Simulation summary

RbSn2Br5 (I4/mcm) was studied in DD-r2SCANH with spin-orbit coupling, where its computed band gap Eg equals 3.6 eV. As measured, it has an optical gap of 3.2 eV (powder, optical spectroscopy).
Within HSE06, sodium calcium orthosilicate (Na2CaSiO4) (P213) is found to have a computed band gap Eg of 5.1 eV.
Within HSE06, BiI2SbSe2 (P21/m) is found to have a computed band gap Eg of 1.9 eV.
Within r2SCAN, K4Nb3SbO12 (R-3m) is found to have a computed band gap Eg of 2.5 eV.